compound; space group; system; lab value; method; remark; result
2H-AgAlO₂; -; substitutional S impurity at the O site, 1 in 16; -; SCAN; doubtful: it includes the strain energy of another functional's geometry; substitution energy 4.2 eV
Ta₂Mo₄C₃; C2/m, monoclinic; neutral C monovacancy (next to 2 Mo and 4 Ta), 27-atom cell, from the pure elements; -; rMS-RPBEl; doubtful: it includes the strain energy of another functional's geometry; formation energy 2.0 eV
HfNbMn₂; P4/mmm, tetragonal; (110) face, 6.5 Å film; -; HSE06; -; "density of states within about 0.2 eV of the Fermi level 0.521 states/eV per atom; spin polarisation near the Fermi level -23.60 %; largest spin moment on one atom 3.479 μB"
VSnS4; P2/c; neutral S vacancy (next to 2 Sn and 1 V), 24-atom cell, from the pure elements; -; r2SCAN; doubtful: it includes the strain energy of another functional's geometry; formation energy 0.4 eV
MoNi5; Cmmm; (100) surface, 3.6 Å film; -; PBEsol; -; density of states within about 0.2 eV of the Fermi level 1.510 states/eV per atom
Ag₂CoAlF₇; Imma, orthorhombic; -; a = 7.252, b = 10.16, c = 7.601 Å (powder, on the paper's own axes); HSE06; -; "lattice constant a 7.288 Å; lattice constant b 10.17 Å; lattice constant c 7.735 Å"
Hf₂S₂SeTe; P1, triclinic; -; -; optB88-vdW; -; density of states within about 0.4 eV of the Fermi level 0.169 states/eV per atom
Ga2S2Te; I41md; W substituting for Ga, 1 in 16; -; WC; doubtful: a missing or small moment may come from starting with too little spin, or none; "net spin moment of the cell 1 μB; largest spin moment on one atom 0.593 μB"
SrY₂Al₉; R3̄m, rhombohedral; neutral Sr monovacancy, 48-atom cell, from the pure elements; -; r2SCAN+SOC; -; formation energy 1.8 eV
Hf3TiN4; P4/mmm; O substituting for N (next to 2 Hf and 4 Ti), 1 in 16; -; HSE06; -; density of states within about 0.4 eV of the Fermi level 0.292 states/eV per atom
FeZn₂; Cmcm, orthorhombic; (001) face, 10.5 Å film; -; r2SCAN; -; work function 4.6 eV
V4SnC2Se; P-6m2; (11-20) surface, 4.6 Å film; -; PBEsol; -; surface energy 2.1 J/m²
YCuMo₂O₈; P1̄, triclinic; -; -; PBEsol; -; formation energy -2.2 eV per atom
NbW₂Se₆; Cm, monoclinic; -; -; rVV10; -; density of states within about 0.4 eV of the Fermi level 0.419 states/eV per atom
Y₃GeTe₂; P3̄m1, trigonal; neutral H interstitial defect, 24-atom cell; -; r2SCAN; -; density of states within about 0.4 eV of the Fermi level 0.300 states/eV per atom
BaSrZn₂Sn₂; P3̄m1, trigonal; (112̄0) face, 4.6 Å film; -; HSE06; -; ionization potential 3.3 eV
InSbO2; R-3m; -; -; HSE06; doubtful; density of states within about 0.4 eV of the Fermi level 0.136 states/eV per atom
Sr2Au3Ga; Pmm2; Al substituting for Ga, 1 in 4; -; r2SCAN+SOC; -; density of states within about 0.4 eV of the Fermi level 0.499 states/eV per atom
Sr3Pt4Zn4; Immm; neutral Zn-on-Pt antisite (3-fold site), 33-atom cell, from the pure elements; -; PBEsol; -; formation energy 0.8 eV
La₃Pd₂Ag; R3̄c, rhombohedral; (112̄0) face, 7.7 Å film; -; PBEsol; doubtful: the cells may differ in a second way, such as a distortion that only some of them made, so their differences needn't come from the stated change; surface energy 0.9 J/m²
PtZn₇Ag; Fmm2, orthorhombic; -; -; r2SCAN+D3(BJ)+SOC; -; density of states within about 0.4 eV of the Fermi level 0.237 states/eV per atom
Pd5AuCu2; I4/mmm; Pt substituting for Cu, 1 in 8; -; PET-OMat-S (machine-learned potential); -; substitution energy 0.2 eV
Ni₄AuAl₃; P4/mmm, tetragonal; neutral Ni monovacancy, 32-atom cell, from the pure elements; -; MACE-MPA-0 (machine-learned potential); -; formation energy 0.9 eV
TiWSi4; C2/m; -; -; PET-OMat-S (machine-learned potential); -; "shear modulus (Hill average) 41.71 GPa; Young's modulus (Hill average) 113.1 GPa; Poisson's ratio (Hill average) 0.355; longitudinal speed of sound in a polycrystal 5.297 km/s; transverse speed of sound in a polycrystal 2.508 km/s; elastic Debye temperature 345.7 K"
CuAg3Hg2Si2S8; P1; -; -; optPBE-vdW; doubtful: it includes the strain energy of another functional's geometry; energy of mixing from Cu2HgSiS4 and Ag2HgSiS4 in the Pmn21 structure 5.877 meV/atom
Nb₄Co₄Si₃Ge; P4̄3m, cubic; -; -; MACE-MPA-0 (machine-learned potential); -; "transverse speed of sound in a polycrystal 3.474 km/s; elastic Debye temperature 465.3 K"
In6AlAs4Sb3; R3m; -; -; HISS; -; theoretical gap between filled and empty levels 0.132 eV
Hf₂Zr₂NbS₁₀; P3m1, trigonal; neutral Zr monovacancy (site 1 of 2), 45-atom cell; -; HISS; doubtful: the cells may differ in a second way, such as a distortion that only some of them made, so their differences needn't come from the stated change; density of states within about 0.4 eV of the Fermi level 0.038 states/eV per atom
LaRhSi2; Cmcm; (001) surface, 4.2 Å film; -; SOGGA; -; density of states within about 0.2 eV of the Fermi level 0.888 states/eV per atom
SnAs; P6₃/mmc, hexagonal; (101̄0) face, 6.9 Å film; -; PBEsol+D3(BJ); doubtful; density of states within about 0.2 eV of the Fermi level 0.405 states/eV per atom
CrSi2-type NbGe₂; -; -; a = 4.966 Å (CrSi2 type); r2SCAN; -; "lattice constant a 4.979 Å; lattice constant c 6.778 Å"
TaNbC2; R3m; neutral Nb vacancy, 28-atom cell; -; optB88-vdW; -; density of states within about 0.4 eV of the Fermi level 0.271 states/eV per atom